Simulation summary

antimony sulfide bromide [Pnma] by PBE+D3(BJ) => lattice constant a 8.180 angstrom, unit cell dimension b 3.930 angstrom, lattice constant c 9.724 angstrom; vs experiment: a = 8.2, b = 3.95, c = 9.7 Å (diffraction, on the paper's own axes)
cadmium zinc selenide CdZnSe<sub>2</sub> [P-4m2] by GGA-PBE => lattice constant a 4.200 angstrom, lattice constant c 6.024 angstrom, theoretical density 5.247 g/cm^3, nearest-neighbor distance averaged over all atoms 2.546 angstrom, avg. distance from Se to its 4 NNs 2.587 angstrom